DFT results

Calculations on alpha-MoB2 in P6/mmm with DFT-r2SCAN yield a bulk modulus B of 314 GPa. Measurements on it find a bulk modulus of 317 GPa (powder, synchrotron XRD in a diamond anvil cell to 32.1 GPa).

Calculations on trigonal B2NP in P3m1 with DFT (LDA) yield a frequency of the lowest Γ-point optical mode (negative values denote imaginary frequencies) of 269.0 cm⁻¹.

With DFT-PBEsol, we obtain for rhombohedral Ni6MnO8 in R-3m a net magnetization of 0.20 μB/atom.

Calculations on rock-salt PbTe in Fm-3m (+2.4% uniaxial strain along [001], other dimensions held) with GW (G0W0 from PBE) yield a calculated band gap E_g of 1.06 eV. Experimentally, unstrained PbTe (rock salt, Fm-3m) has a band gap of 0.19 eV (4 K, earlier experiment).

Calculations on tetragonal SrFeNO2 in P4/mmm (biaxially strained by +2% in the (001) plane) with SevenNet-0 (machine-learned potential) yield a mean atomic volume of 12.4 A^3/atom.

Calculations on tetragonal AgAuPd2In8 in P422 with PET-OMat-S (machine-learned potential) yield a mean atomic volume of 22.1 A^3/atom.

Calculations on monoclinic ordered Si2.5Ge0.5Sb4 in Pm with DFT (LDA) yield a density of states within about 0.4 eV of the Fermi energy of 0.315 states/eV per atom.

With MACE-MPA-0 (machine-learned potential), we obtain for triclinic HfTi5N6 in P-1 (biaxially strained by -1.2% in the (100) plane) an E_strain of 5.418 meV atom⁻¹ and an average in-plane normal stress (+ tensile, − compressive) of -7.480 GPa.

Calculations on monoclinic BiGaO3 in C2/m with DFT-PBE yield a shortest bond length from O to its first coordination sphere of 1.946 Å and a longest O–X distance (X = first-shell neighbor) of 2.135 Å.

Calculations on cubic SbO2 in Fm-3m with MACE-MPA-0 (machine-learned potential) yield a mean atomic volume of 12.4 A^3/atom. In experiments on SbO2 (Pna21), the volume is 12.81 Å³/atom (diffraction).

Calculations on orthorhombic BaPbSn2O6 in Amm2 with DFT-PBEsol yield a CBM effective mass of 0.35 m0.

With SevenNet-0 (machine-learned potential), we obtain for trigonal Ga5AlN6 in P3m1 (biaxially strained by -2.4% in the (10-10) plane) a mean atomic volume of 11.2 A^3/atom.

With DFT-PBEsol, we obtain for cubic YSn3 in Fm-3m a lattice parameter a of 7.525 Å, a crystal density of 6.936 g/cc, an average nearest-neighbor distance of 3.259 Å, a shortest bond length from Sn to its first coordination sphere of 3.259 Å and a longest Sn–X distance (X = first-shell neighbor) of 3.259 Å.

With DFT-PBE, we obtain for hexagonal K3Cl2I in P-6m2 (at 8 GPa) a calculated E_g^dir of 3.508 eV.

Calculations on a sheet of PbSnGeTe4 (in-plane ε_xx = ε_yy = +1.6%) with PW91 (remark: doubtful) yield an E_vac − E_F of 5.21 eV.

Calculations on TiSiO4 in Cmmm (+2% biaxial strain in the (001) plane, other dimensions held) with DFT-HSE06 yield a calculated band gap E_g of 2.62 eV.

Calculations on orthorhombic CGeSi in Imma with DFT-r2SCAN yield a density of states within about 0.2 eV of the Fermi energy of 0.131 states/eV per atom.

With PW91, we obtain for tetragonal ordered Zr0.5Ti0.5N in P4/mmm a density of states within about 0.2 eV of the Fermi energy of 0.410 states/eV per atom and an average electron speed at the Fermi level of 7.394 10⁵ m/s.

With PBE0, we obtain for orthorhombic ordered Si0.5Ge0.25Sn0.25 in Pmm2 (biaxially strained by +3% in the (001) plane) (remark: doubtful: the step to a band edge, which was taken from another method's bands, may not hold here) a calculated band gap E_g of 1.28 eV.

With SevenNet-0 (machine-learned potential), we obtain for orthorhombic In3Sn2 in Fmmm (biaxially strained by +2.4% in the (001) plane) (remark: doubtful: it relaxed to a cell whose proportions differ from the given one's by over 8%) an E_strain of 1.388 meV atom⁻¹ and an average in-plane normal stress (+ tensile, − compressive) of 0.305 GPa.

Calculations on tetragonal KScNb2O6 in P4/mmm with vdW-DF2 yield a calculated band gap E_g of 0.00 eV.

Calculations on GeHfO3 in Amm2 with DFT-PBEsol yield a ΔE_f of -2.41 eV/atom.

With DFT (LDA), we obtain for orthorhombic CaHf2O5 in Cmcm (biaxially strained by -0.75% in the (001) plane) (remark: doubtful) a hole effective mass (harmonic mean over directions) of 1.567 m0.

With DFT-HSE06, we obtain for trigonal HfSSe in P3m1 a calculated band gap E_g of 1.30 eV.

With DFT (LDA), we obtain for trigonal Ru2PtNi in P3m1 a density of states within about 0.2 eV of the Fermi energy of 1.363 states/eV per atom and an average electron speed at the Fermi level of 3.029 10⁵ m/s.

Calculations on monoclinic ordered Hf0.5Zr0.25Ti0.25O2 in C2/m (-2.25% (001) biaxial strain, out-of-plane dimension fixed) with DFT-PBE (remark: doubtful) yield an E_strain of 20.61 meV atom⁻¹.

With DFT-PBE, we obtain for cubic Co in Fm-3m (spin-polarized, FM) a DOS at E_F of 1.238 states/eV per atom, an average electron speed at the Fermi level of 3.718 10⁵ m/s, a spin polarization near the Fermi level of -73.55 % and a largest atomic spin magnetic moment of 1.745 Bohr magnetons. Experimentally, Co (cubic close-packed (fcc), nanocrystalline, Fm-3m) has an ordered moment of 1.8 μB (film, 21.6 nm, for Co, 300 K, SQUID magnetometry).

Calculations on rhombohedral ordered Sb0.5P1.5AsGa2 in R3m with AM05 yield a mean atomic volume of 23.6 A^3/atom.

Calculations on WZ GaAs (uniaxial strain ∥ [11-20]: +1.2%) with PET-OMAD-S (machine-learned potential) (remark: without LO-TO splitting) yield a maximum zone-center phonon frequency (no LO-TO splitting) of 253 cm⁻¹. When GaAs (P63mc) is measured, the highest zone-centre phonon is 267 cm⁻¹ (nanostructure, Raman scattering at room temperature).

With rigid-ion Morse (force field), we obtain for beta-tridymite SiO2 a mean atomic volume of 17.0 A^3/atom. As measured, it has a volume of 15.23 Å³/atom (diffraction).

With DFT-PBEsol, we obtain for orthorhombic Na2TeO3 in Pma2 (uniaxial strain ∥ [100]: +1.5%) a longest Na–X distance (X = first-shell neighbor) of 2.521 Å and a mean transverse normal strain of -0.354 %.

Calculations on hexagonal Laves phase Be2Fe with PET-OMat-S (machine-learned potential) yield a ΔE_f of -0.29 eV/atom.